Simulation summary

crystal & space group & system & measured & theory & remark & result \\
\hline
Hf2N5Nb3 & R-3m & - & - & GGA-PBEsol & - & volume 10.9 Å³/atom \\
Pt2TiZn & Fm-3m & - & - & r²SCAN & - & volume 15.0 Å³/atom \\
Mn2NiCu & R3m & +2.4% shear strain between [0001] and [11-20] & - & r²SCAN & - & average DOS within approximately ±0.2 eV of the Fermi level 1.188 states/eV per atom; average band velocity magnitude at EF 2.470 10⁵ m/s; strain energy Es 1.498 meV per atom; shear stress component 1.880 GPa \\
ordered Si0.5Ge0.25Sn0.25 & P-4m2 & +1.5% biaxial strain in the (001) plane & - & HSE & - & theoretical energy gap 0.55 eV \\
Cd5HgS2Se4 & P3m1 & - & - & GGA-PBEsol & - & volume 27.2 Å³/atom \\
ordered TaMoS2.5Se1.5 & Pm & +1% biaxial strain in the (001) plane & - & rSCAN & doubtful & average DOS within approximately ±0.4 eV of the Fermi level 0.428 states/eV per atom \\
CdI2-type I2Mg & - & +2.4% biaxial strain in the (0001) plane, other dimensions held & - & CHGNet 0.3.0+D3(BJ) (machine-learned potential) & without LO-TO splitting & ω_max(Γ) 121 cm⁻¹ \\
orthorhombic NiSiTi & Pnma & -1% biaxial strain in the (001) plane & - & PET-OMAD-S (machine-learned potential) & - & strain energy Es 2.576 meV per atom; mean in-plane normal stress in the tension-positive convention -3.285 GPa \\
BaCdH2Sn & P3m1 & - & - & GGA-PBE & doubtful: it includes the strain energy of another functional's geometry & ΔHf -0.35 eV per atom \\
2H-CSi & - & -0.75% biaxial strain in the (0001) plane & unstrained CSi (3C (zinc blende), F-43m): highest zone-centre phonon 797.5 cm⁻¹ (292 K, FTIR reflectance) & GGA-PBEsol & without LO-TO splitting & ω_max(Γ) 833 cm⁻¹ \\
Hg3S2Se & P3m1 & at 6 GPa & - & Stillinger-Weber (force field) & without LO-TO splitting & ω_max(Γ) 371 cm⁻¹ \\
ordered Sn0.5Ge0.5S0.5Te0.5 & Cm & -3% uniaxial strain along [010], other dimensions held & - & GGA-PBE & - & mean nearest-neighbour distance 2.672 angstrom; distance from sulfur to the closest atom in its first coordination shell 2.578 angstrom; maximum first-shell bond length around sulfur 2.723 angstrom \\